Simulation summary

Task: estimate the PET-OMat-S (machine-learned potential) result for MgYGaSnN4 (Pm).
Answer: G_VRH 49.01 GPa and VRH Young's modulus 129.2 GPa

Task: estimate the PBE result for Al₂C₃N₃Nb₈ (P-3m1) (under uniaxial strain of +2.25% in the [0001] direction).
Answer: electronic density of states near the Fermi level (within about 0.4 eV) 0.411 states/eV per atom, strain energy 5.538 meV atom⁻¹ and uniaxial stress (tension positive) 6.145 GPa

Task: estimate the PBE+U result for GdNi9Sn4 (I4/mcm).
Answer: lattice parameter a 8.350 Å and cell parameter along the c axis 12.21 Å

Q: What does PBE0@PBE give for SnO2 (C2/c)?
A: The calculated band gap is 3.5 eV.
When SnO2 (P42/mnm) is measured, the band gap is 3.6 eV (n-type).

Q: What does PBEsol give for Al₂As₂Ga₂PSb (Aem2)?
A: The calculated band gap is 0.6 eV.

Task: estimate the PBEsol result for delta-AuSn (P6₃/mmc) (at a pressure of 2 GPa).
Answer: ρ_0λ within the basal plane 10.25 10⁻¹⁶ Ω m² and ρλ product along [001] 11.88 10⁻¹⁶ Ω m²

Task: estimate the GFN1-xTB (tight binding) result for α-Ti (P63/mmc).
Answer: elastic-constant Debye temperature T_D 455.0 K
In experiments on it, the Debye temperature is 420 K (hcp, determined near 4 K).

Q: What does MACE-MPA-0 (machine-learned potential) give for CuO (P4₂/mmc) (+3% shear deformation between [110] and [001])?
A: The lowest Γ-point phonon frequency excluding acoustic modes (imaginary reported as negative) is 141.4 cm-1.

Q: What does PBEsol give for CoCuNi (I4mm) (under uniaxial strain of -0.5% in the [110] direction)?
A: The lattice parameter a is 2.461 Å, the cell parameter along the c axis is 10.60 Å, the mass per unit volume is 9.376 g cm⁻³, the mean nearest-neighbour (NN) spacing is 2.424 Å, the shortest Cu–neighbor distance in the first coordination shell is 2.461 Å and the longest Cu bond length in the first coordination shell is 2.523 Å.

Q: What does RPBE give for an isolated sheet of GeSe (under an in-plane biaxial strain of -1.5%) (remark: doubtful: it relaxed to a cell whose proportions differ from the given one's by over 8%)?
A: The lowest Γ-point phonon frequency excluding acoustic modes (imaginary reported as negative) is 65.43 cm-1.

Task: estimate the PBE result for BaSi (Cmcm) (+1.5% (001) biaxial strain) (remark: doubtful).
Answer: Fermi-surface average of v_F 2.986 10⁵ m/s

Task: estimate the LDA result for CGeSi₂ (P3m1) (under uniaxial strain of -1.2% in the [0001] direction) (remark: without LO-TO splitting).
Answer: highest optical phonon frequency at Γ 739 cm-1

Task: estimate the PBEsol result for Ag₇AuGaIn (Pm) (with the lattice vectors of AuAg₇InSn).
Answer: electronic density of states near the Fermi level (within about 0.2 eV) 0.316 states/eV per atom

Task: estimate the PBE result for Co2Pd (I4/mmm).
Answer: volume 12 Å3/atom

Task: estimate the PBE0 result for Br₄PbSn (P2/m).
Answer: calculated band gap 3.5 eV

Task: estimate the r2SCAN result for As₅In₆P (P3m1) (-1.2% (0001) biaxial strain).
Answer: volume 28 Å3/atom

Task: estimate the PBE result for AlZn₂Zr (P4/mmm) (remark: without LO-TO splitting).
Answer: highest optical phonon frequency at Γ 307 cm-1

Task: estimate the PET-OMat-S+D3(BJ) (machine-learned potential) result for CdI2-type HfS₂ (under uniaxial strain of -1% in the [11-20] direction).
Answer: volume 21 Å3/atom

Task: estimate the PBE result for HfZr3O8 (P1) (+1.5% uniaxial strain along [001]).
Answer: calculated band gap 3.7 eV

Task: estimate the rigid-ion Morse (force field) result for O₃Sc₂ (R3m) (under uniaxial strain of +1% in the [1-100] direction).
Answer: volume 13 Å3/atom
When unstrained O3Sc2 (Ia-3) is measured, the volume is 11.96 Å³/atom (diffraction).

Q: What does MACE-MPA-0 (machine-learned potential) give for CoFe₂Ni₂Pt₃ (Pmm2) (+0.5% (001) biaxial strain)?
A: The strain energy is 0.591 meV atom⁻¹ and the mean in-plane stress (negative in compression) is 1.419 GPa.

Task: estimate the PBEsol result for BiNbO₆Pb₂ (P4/mmm).
Answer: electronic density of states near the Fermi level (within about 0.2 eV) 0.217 states/eV per atom

Task: estimate the HSE06 result for Ge₂O₆SnTi (P4/mmm).
Answer: calculated E_g (direct) 3.166 eV

Task: estimate the PET-OMAD-S (machine-learned potential) result for PbSrTi2O6 (P4/mmm).
Answer: lowest Γ-point phonon frequency excluding acoustic modes (imaginary reported as negative) -123.8 cm-1